SnTiRh2 [I4/mmm] was studied in DFT-HSE06, where its cell length a equals 4.107 Å and its lattice parameter c equals 7.267 Å. o-Ni4B3 was studied in optB88-vdW, where its cell length a equals 11.988 Å, its cell parameter along the b axis equals 3.000 Å and its lattice parameter c equals 6.598 Å. When Ni4B3 (Pnma) is measured, a = 11.954, b = 2.982, c = 6.568 Å (diffraction, on the paper's own axes). MnNa2Ge2Se6 [I4/mcm] was studied in RPBE, where its spin moment at the Mn site equals 4.22 μB. Within vdW-DF2, NaGe3P3 [Pmc2_1] is found to have a cell length a of 3.771 Å, a cell parameter along the b axis of 8.559 Å and a lattice parameter c of 10.789 Å. Experiment gives it a = 3.628, b = 8.407, c = 10.332 Å (93 K, diffraction, on the paper's own axes).